{"formula": "tetragonal ordered GaSb0.125As0.875", "sg": "P-42m, no. 111", "xc": "r2SCAN+rVV10", "K0 [GPa]": 72}
{"formula": "orthorhombic Nd2Zn2In3", "sg": "Cmcm, no. 63", "xc": "DFT-r2SCAN", "K0 [GPa]": 66}
{"formula": "G-phase MnAl12", "xc": "DFT-r2SCAN", "K0 [GPa]": 82}
{"formula": "orthorhombic BaLaGaO4", "sg": "P212121, no. 19", "xc": "DFT-r2SCAN", "K0 [GPa]": 107}
{"formula": "Ag2HgSiTeS3", "sg": "Cm", "xc": "r2SCAN+rVV10", "K0 [GPa]": 51}
{"formula": "orthorhombic Mn2CoGa", "sg": "Imm2, no. 44", "xc": "DFT-r2SCAN", "K0 [GPa]": 115}
{"formula": "ahrensite (iron orthosilicate)", "xc": "r2SCAN+U", "K0 [GPa]": 200, "experiment": "bulk modulus = 193 GPa (γ, spinel, adiabatic, ultrasonic)"}
{"formula": "rhombohedral IrPt", "sg": "R-3m, no. 166", "xc": "r2SCAN+D4", "K0 [GPa]": 326, "experiment": "Ir0.5Pt0.5 (fcc solid solution, Fm-3m): bulk modulus = 321 GPa (300 K, synchrotron XRD in diamond anvil cell)"}
{"formula": "orthorhombic Bi2MgO5", "sg": "Pbca, no. 61", "xc": "DFT-r2SCAN", "K0 [GPa]": 104}
{"formula": "orthorhombic LiRuO2", "sg": "Pnnm, no. 58", "xc": "DFT-r2SCAN", "K0 [GPa]": 210}
{"formula": "α2-trititanium aluminide", "xc": "DFT-r2SCAN", "K0 [GPa]": 121, "experiment": "bulk modulus = 113 GPa"}
{"formula": "monoclinic YCu2Te3", "sg": "C2/m, no. 12", "xc": "DFT-r2SCAN", "K0 [GPa]": 35}